{"compound": "hexagonal ZnS", "space_group": "P63/mmc, #194", "method": "PBEsol", "volume [Å³ per atom]": 16.0, "measured": "ZnS (8-layer polytype, P63mc): volume = 19.71 Å³/atom (diffraction)"}
{"compound": "monoclinic Al2Ga4P5Sb", "space_group": "Pm, #6", "method": "PET-MAD-S 1.6 (machine-learned potential)", "bulk modulus [GPa]": 72}
{"compound": "tetragonal RuCoGeSi", "space_group": "P4mm, #99", "method": "LAK", "volume [Å³ per atom]": 13.1}
{"compound": "monoclinic Fe3Mn", "space_group": "P2/m, #10", "method": "PBEsol", "shortest distance from Fe to another atom [Å]": 2.393}
{"compound": "BaMn2SnO6", "space_group": "P4/mmm", "method": "PBEsol", "density of states within about 0.2 eV of the Fermi level [states/eV per atom]": 0.228, "spin polarisation near the Fermi level [%]": 84.45, "largest spin moment on one atom [μB]": 2.881}
{"compound": "orthorhombic ZrPbO3", "space_group": "Amm2, #38", "system": "+1.6% biaxial strain in the (001) plane", "method": "CHGNet 0.3.0+D3(BJ) (machine-learned potential)", "volume [Å³ per atom]": 15.1, "measured": "unstrained ZrPbO3 (Amm2): volume = 14.36 Å³/atom (diffraction)"}
{"compound": "full-Heusler Ru2MnSi", "system": "+3% biaxial strain in the (001) plane", "method": "PBEsol", "magnetic moment [μB per atom]": 0.75}
{"compound": "hexagonal ReSeTe", "space_group": "P-6m2, #187", "method": "PBE+D3(BJ)", "magnetic moment [μB per atom]": 0.10}
{"compound": "monoclinic Al3In2SbAs4", "space_group": "Cm, #8", "method": "MACE-MPA-0 (machine-learned potential)", "formation energy [eV per atom]": -0.31}
{"compound": "Hf3SSe5", "space_group": "P3m1", "system": "at 2 GPa", "method": "GW (G0W0 from PBE)", "calculated band gap [eV]": 0.65}
{"compound": "orthorhombic ordered Zr0.25Ti0.75N", "space_group": "Cmmm, #65", "system": "-0.8% biaxial strain in the (001) plane", "method": "PBE", "density of states within about 0.2 eV of the Fermi level [states/eV per atom]": 0.418, "energy relative to the unstrained cell [meV/atom]": 2.321, "mean in-plane stress, positive in tension [GPa]": -4.467}
{"compound": "Co3Ir", "space_group": "P4/mmm", "system": "on the lattice of Co3Cu", "method": "PBE", "density of states within about 0.2 eV of the Fermi level [states/eV per atom]": 1.286, "mean Fermi velocity [10⁵ m/s]": 3.105, "spin polarisation near the Fermi level [%]": -18.81, "largest spin moment on one atom [μB]": 1.638}
{"compound": "tetragonal GeGa2Te4", "space_group": "I-4m2, #119", "method": "PBEsol", "formation energy [eV per atom]": -0.07}
{"compound": "LiGaCl4", "system": "sheet", "method": "PBEsol", "ionization energy [eV]": 7.83}
{"compound": "monoclinic LiPS3", "space_group": "C2/m, #12", "method": "PBE", "formation energy [eV per atom]": -0.58}
{"compound": "cubic TiZrBa2O6", "space_group": "Fm-3m, #225", "system": "started as R3m", "method": "PBEsol", "volume [Å³ per atom]": 13.6}
{"compound": "tetragonal CrWO6", "space_group": "P4/mmm, #123", "method": "PBE", "density of states within about 0.2 eV of the Fermi level [states/eV per atom]": 0.445}
{"compound": "hexagonal perovskite MgCsCl3", "system": "+1% biaxial strain in the (0001) plane", "method": "PBE", "lowest optical phonon at the zone centre (negative if imaginary) [cm⁻¹]": 27.76, "mean electronic relative permittivity": 2.591, "long-wavelength refractive index (mean over directions)": 1.610, "birefringence (extraordinary less ordinary index)": 0.019}
{"compound": "cubic NiNbSi", "space_group": "F-43m, #216", "system": "-1.5% biaxial strain in the (111) plane", "method": "LDA (VWN)", "calculated band gap [eV]": 0.00}
{"compound": "orthorhombic Al2GaLa2As", "space_group": "Imm2, #44", "method": "PBEsol", "lattice constant a [Å]": 4.328, "lattice constant b [Å]": 4.341, "lattice constant c [Å]": 14.70, "density [g/cm³]": 5.728, "mean distance to the nearest neighbour [Å]": 2.722, "shortest distance from As to its first shell of neighbours [Å]": 2.477}
{"compound": "orthorhombic AgCoSi2", "space_group": "Pmc21, #26", "system": "-2% biaxial strain in the (100) plane", "method": "PBEsol", "longest distance from Co to its first shell of neighbours [Å]": 2.396, "strain normal to the (100) plane [%]": 2.960}
{"compound": "HgCdSeTe", "space_group": "R3m", "system": "on the lattice of HgZnSeTe", "method": "LAK", "calculated smallest direct gap [eV]": 0.197}
{"compound": "Sc2SeTe2", "system": "sheet, +1.2% uniaxial strain in its plane, at right angles to a shortest lattice vector", "method": "PBE", "calculated band gap [eV]": 0.72}
{"compound": "ZrAgGe", "space_group": "I4/mmm", "method": "PBEsol", "density of states within about 0.2 eV of the Fermi level [states/eV per atom]": 0.285}